DFT results

Crystal	Space group	Case	lab value	Theory	V/N [Å³ per atom]
rock-salt HfC	-	-	-	r2SCAN	12.5
cubic GaN	-	-	GaN (P63mc): volume 11.52 Å³/atom (diffraction)	PBEsol	11.4
Mo	Im-3m	at 2.5 gigapascals	Mo (Im-3m) at ambient pressure: volume 15.59 Å³/atom (diffraction)	PBE	15.7
sphalerite (ZnS)	-	-	volume 19.09 Å³/atom (diffraction)	PBE+SOC	20.6
Al2 As3 In1	P3m1	-	-	PET-OMAD-S (machine-learned potential)	24.6
fcc Ir	Fm-3m	at 2.5 gigapascals	Ir (Fm-3m) at ambient pressure: volume 14.15 Å³/atom (diffraction)	PBE	14.4
rock-salt CaS	-	-	volume 23.03 Å³/atom (diffraction)	PBEsol	22.4
Hf1 O8 Si2 Zr1	I-4m2	-	-	PBEsol	10.8
Ag2Cd	R-3m	-	-	revPBE	19.6
β-cristobalite SiO2	I-42d	-	SiO2 (P3221): volume 12.58 Å³/atom (298 K, diffraction)	rSCAN	14.9
B11 TiAg	P4/nmm	-	TiAg (P4/mmm): volume 17.17 Å³/atom (diffraction)	EAM (force field)	17.7
LiPt2	Fd-3m	-	volume 18.29 Å³/atom (diffraction)	PBE	17.1
fcc Ca	Fm-3m	-	volume 43.34 Å³/atom (diffraction)	MACE-MPA-0 (machine-learned potential)	42.6
Pd1 Si1 Ti1	F-43m	-	-	r2SCAN	16.7
C2 Ta1 Ti1	I4<sub>1</sub>/amd	-	-	PBEsol	10.4
cubic BAs	F-43m	-1.5% uniaxial strain along [110]	unstrained BAs (F-43m): volume 13.63 Å³/atom (diffraction)	r2SCAN	13.6
Nb	Im-3m	-	volume 18.07 Å³/atom (diffraction)	PBEsol	17.5
rock-salt NaCl	Fm-3m	at 4 GPa	NaCl (Fm-3m) at ambient pressure: volume 22.19 Å³/atom (diffraction)	PBEsol	19.5
zinc-blende GaSb	F-43m	ε<sub>biax</sub> = -2% in the (001) plane	-	PET-MAD-S 1.6 (machine-learned potential)	28.3
Ti<sub>2</sub>CGe MAX phase	P6<sub>3</sub>/mmc	-	-	MACE-MPA-0 (machine-learned potential)	13.4
S1 Te1 Zn2	P3m1	-	-	SCAN	23.7
Mo2 Ti1	P-3m1	-	-	EAM (force field)	16.3
rock-salt KBr	Fm-3m	at 1.5 gigapascals	KBr (Fm-3m) at ambient pressure: volume 35.94 Å³/atom (diffraction)	r2SCAN+D3(BJ)	32.5
Ba1 Pb1 Se2	P4/mmm	-	-	PET-OMAD-S (machine-learned potential)	32.1
Na2 Te1	Fm-3m	-	volume 32.42 Å³/atom (diffraction)	r2SCAN	32.2
wurtzite BP	-	-	BP (F-43m): volume 11.68 Å³/atom (diffraction)	GFN1-xTB (tight binding)	12.0
Ge1 Mg1 N2	R3m	-	-	PET-MAD-S 1.6 (machine-learned potential)	11.9
zinc-blende InP	F-43m	-	volume 25.41 Å³/atom (diffraction)	PET-MAD-S 1.6 (machine-learned potential)	25.7
MoAl5	P6322	-	volume 15.43 Å³/atom (diffraction)	PET-OMAD-S (machine-learned potential)	15.1
Mo1 N1 Ta1	P4/nmm	-	volume 12.34 Å³/atom (diffraction)	PET-OMAD-S (machine-learned potential)	12.1
S1 Se1 Zn2	P-4m2	-	-	PBE	21.7
Ca2ZnN2	I4/mmm	-	volume 16.26 Å³/atom (diffraction)	PBEsol	15.7